monoclinic TaZr₂C₂ (C2/c) was studied in r²SCAN, from the Fermi surface, where its average plasma frequency equals 3.69 eV.

tetragonal W₈Ti (I4/mmm) was studied in r²SCAN, from the Fermi surface, where its average plasma frequency equals 5.76 eV.

tetragonal Al₆Fe₅ (I4/mmm) was studied in r²SCAN, from the Fermi surface, where its average plasma frequency equals 3.05 eV.

Within r²SCAN, from the Fermi surface, cubic Al₃FeSc₄ (Im-3m) is found to have an average plasma frequency of 2.88 eV.

RuAl6 (Cmcm) was studied in r²SCAN, from the Fermi surface, where its average plasma frequency equals 3.30 eV.

Within r²SCAN, from the Fermi surface, NbCo6Al5 (Cmmm) is found to have an average plasma frequency of 3.72 eV.

cubic Co₂ScGe (Fm-3m) was studied in r²SCAN, from the Fermi surface, where its average plasma frequency equals 3.82 eV.

tetragonal Al₅Fe₂Ti (I4/mmm) was studied in r²SCAN, from the Fermi surface, where its average plasma frequency equals 3.25 eV.

Within r²SCAN, from the Fermi surface, TaAl2 (I41/amd) is found to have an average plasma frequency of 3.00 eV.

NiIr3Si2 (P-4m2) was studied in r²SCAN, from the Fermi surface, where its average plasma frequency equals 6.88 eV.

γ-Ni was studied in r²SCAN, from the Fermi surface, where its average plasma frequency equals 7.81 eV. Experiment gives it a plasma energy of 4.88 eV (Drude fit by eye to infrared optical constants).

Within r²SCAN+D4, from the Fermi surface, rhombohedral Bi₄SeS₂ (R-3m) is found to have an average plasma frequency of 1.34 eV.

Within r²SCAN, from the Fermi surface, cubic InNi₃ (Pm-3m) is found to have an average plasma frequency of 4.52 eV.

Within r²SCAN, from the Fermi surface, orthorhombic AlLaLi (Imma) is found to have an average plasma frequency of 3.69 eV.

orthorhombic Ta₄BTe₈ (Pbam) was studied in r²SCAN+rVV10, from the Fermi surface, where its average plasma frequency equals 1.86 eV.

Within r²SCAN, from the Fermi surface, hexagonal SnIrHf (P-62m) is found to have an average plasma frequency of 2.97 eV.

Within r²SCAN, from the Fermi surface, gamma′-Ni3Al (Pm-3m) is found to have an average plasma frequency of 4.49 eV.

Within r²SCAN, from the Fermi surface, orthorhombic BiRhSr (Pnma) is found to have an average plasma frequency of 3.16 eV.

Within r²SCAN, from the Fermi surface, cubic Ir₄LuCa (F-43m) is found to have an average plasma frequency of 3.63 eV.

Within r²SCAN, from the Fermi surface, Heusler Ni2TiGa (Fm-3m) is found to have an average plasma frequency of 4.11 eV.

orthorhombic Al₃NiY (Pnma) was studied in r²SCAN, from the Fermi surface, where its average plasma frequency equals 3.63 eV.

Ba2AgAl7 (P-4m2) was studied in r²SCAN, from the Fermi surface, where its average plasma frequency equals 3.50 eV.

Fe2Co3Si (Cmmm) was studied in r²SCAN, from the Fermi surface, where its average plasma frequency equals 5.22 eV.

Within r²SCAN, from the Fermi surface, tetragonal Co₄Fe₃Ge (P4/mmm) is found to have an average plasma frequency of 5.48 eV.